{"compound": "Mn2Sb2O7", "space_group": "P31", "method": "r²SCAN+U", "volume [Å³/atom]": 12, "lab value": "Mn2Sb2O7 (P3121): volume = 11.81 Å³/atom (diffraction)"}
{"compound": "Ga2MgSiP4", "space_group": "I-42m", "method": "DFT-HSE06", "volume [Å³/atom]": 21}
{"compound": "HfAs2O7", "space_group": "P21/c", "method": "DFT-HSE06", "volume [Å³/atom]": 16}
{"compound": "MoW2Ti2ScC6", "space_group": "R3m", "method": "DFT-r2SCAN", "volume [Å³/atom]": 10}
{"compound": "Mg4RhPt", "space_group": "I422", "method": "DFT-r2SCAN", "volume [Å³/atom]": 19}
{"compound": "Cu6Mn2S5 (copper manganese sulfide)", "space_group": "Cc", "method": "DFT-r2SCAN", "volume [Å³/atom]": 17}
{"compound": "Mg2ZnF6 (magnesium zinc fluoride)", "space_group": "Cmmm", "method": "DFT-r2SCAN", "volume [Å³/atom]": 11}
{"compound": "CaPt3O7 (calcium platinum oxide)", "space_group": "R-3", "method": "DFT-r2SCAN", "volume [Å³/atom]": 14}
{"compound": "PaH (protactinium hydride)", "space_group": "Fm-3m", "method": "DFT-PBEsol", "volume [Å³/atom]": 14}
{"compound": "NaReN2 (sodium rhenium nitride)", "space_group": "P63/mmc", "method": "DFT-r2SCAN", "volume [Å³/atom]": 10}
{"compound": "RbErMgBr6 (rubidium erbium magnesium bromide)", "space_group": "P312", "method": "r²SCAN+rVV10", "volume [Å³/atom]": 35}
{"compound": "ordered BeSn0.5Si0.5P2", "space_group": "I-4", "method": "DFT-r2SCAN", "volume [Å³/atom]": 18}
{"compound": "LiGa3SnP4 (lithium gallium tin phosphide)", "space_group": "P3m1", "method": "r²SCAN+rVV10", "volume [Å³/atom]": 21}
{"compound": "ScZrMo2C4 (scandium zirconium molybdenum carbide)", "space_group": "P-3m1", "method": "DFT-PBEsol", "volume [Å³/atom]": 11}
{"compound": "CeFeCoNi3 intermetallic", "space_group": "P-6m2", "method": "DFT-r2SCAN", "volume [Å³/atom]": 14}
{"compound": "TiNb2 intermetallic", "space_group": "P21/m", "method": "r²SCAN+rVV10", "volume [Å³/atom]": 18}
{"compound": "La6Al14Sn18Ge2Sb19", "space_group": "P-3m1", "method": "DFT-r2SCAN", "volume [Å³/atom]": 32}
{"compound": "beta-CrPO4", "space_group": "Cmcm", "method": "r²SCAN+U", "volume [Å³/atom]": 10, "lab value": "CrPO4 (Imma): volume = 11.74 Å³/atom (diffraction)"}
{"compound": "GaVO4 (gallium vanadium oxide)", "space_group": "Cmcm", "method": "r²SCAN+U", "volume [Å³/atom]": 11}
{"compound": "SnCu2Se2Br2", "space_group": "R-3m", "method": "DFT-r2SCAN", "volume [Å³/atom]": 25}
{"compound": "GaZnON", "space_group": "R3m", "method": "DFT-r2SCAN", "volume [Å³/atom]": 12}
{"compound": "Ba2OSe", "space_group": "Pmmn", "method": "r²SCAN+rVV10", "volume [Å³/atom]": 29}
{"compound": "NOAsF6", "space_group": "I213", "method": "r²SCAN+rVV10", "volume [Å³/atom]": 12}
{"compound": "CuPtTe2 (copper platinum telluride)", "space_group": "P-3m1", "method": "DFT-r2SCAN", "volume [Å³/atom]": 21}